Simulation summary

TiZr4TaN6 (P4mm)
functional: HSE06 hybrid DFT
calculated bandgap: 0.00 eV

GaAlPSb (Cc)
functional: AK13
conduction-band effective mass: 0.27 m0

Ga5P3Sb2 (R3m), +1.6% [11-20] uniaxial strain, lateral dimensions fixed
functional: DFT (PBEsol)
remark: without LO-TO splitting
highest-frequency Γ mode without LO–TO splitting: 350 1/cm

Zr2TiS3Se3 (P3m1)
functional: HSE06 hybrid DFT
calculated bandgap: 0.93 eV

SnMgAsP (I212121), using the MgGeAsP cell parameters
functional: r2SCAN meta-GGA
static relative permittivity: 10.5

BiVZr (I4/mmm)
functional: SevenNet-l3i5 (machine-learned potential)
lowest ω_opt(Γ) (< 0 if imaginary): 50.15 1/cm

NbWB (Cmcm)
functional: HSE06 hybrid DFT
lowest ω_opt(Γ) (< 0 if imaginary): 150.7 1/cm

Rh3Zn (I4/mmm)
functional: r2SCAN meta-GGA
density of states within about 0.2 eV of the Fermi energy: 0.679 states/eV per atom
average vF: 3.564 10⁵ m/s
Drude plasma energy ħω_p averaged over directions: 4.471 eV
basal-plane Drude plasma energy ħω_p: 4.999 eV
ωp ∥ c: 3.160 eV
mean ρ0 × λ over crystal directions: 11.25 10⁻¹⁶ Ω m²

Zn2CdMg5O8 (P4/mmm)
functional: r2SCAN+D3(BJ)
calculated bandgap: 1.50 eV

Al2CuPt3 (P3m1)
functional: EAM (force field)
remark: doubtful: it relaxed to a cell whose proportions differ from the given one's by over 8%; without LO-TO splitting
highest-frequency Γ mode without LO–TO splitting: 271 1/cm

chalcopyrite BeSiN2 (I-42d)
functional: PET-OMAD-S (machine-learned potential)
average volume per atom: 8.3 Å³ per atom
measured: BeSiN2 (Pna21): volume = 8.36 Å³/atom (diffraction)

Ga3Sb2As (P-1)
functional: PET-OMAD-S (machine-learned potential)
formation energy from the elements: -0.09 eV atom⁻¹

Sc5GdTeO12 (P1)
functional: HSE06 hybrid DFT
maximum spin magnetic moment on a single atom: 6.905 Bohr magnetons
mixing enthalpy with respect to R-3 Gd6TeO12 and R-3 Sc6TeO12: 16.68 meV per atom

theta-tantalum nitride (P-6m2)
functional: r2SCAN meta-GGA
calculated bandgap: 0.00 eV
measured: TaN (ε, hexagonal, P-62m): band gap = 0 eV (a metal, no gap)

AuRu2Sc3 (P4/mmm)
functional: SevenNet-0 (machine-learned potential)
bulk modulus K: 142 GPa

Nb4C3N (Cmmm), using the Hf4C3N cell parameters
functional: DFT-LDA
calculated bandgap: 0.00 eV